PBE run on rhombohedral Ni₃Sc₂S₂ (space group R3̄m) finished: formation energy = -0.77 eV atom⁻¹
RPBE run on rhombohedral Li₃Zn₂ (space group R3̄m) (remark: doubtful: it includes the strain energy of another functional's geometry) finished: formation energy = -0.14 eV atom⁻¹
SCAN run on L12 Pt₃Sc (space group Pm3̄m) finished: formation energy = -1.23 eV atom⁻¹ [observed: formation enthalpy -380 kJ/mol]
PBEsol+D3(BJ) run on trigonal CaZn₂P₂ (space group P3̄m1) (remark: doubtful: it includes the strain energy of another functional's geometry) finished: formation energy = -0.72 eV atom⁻¹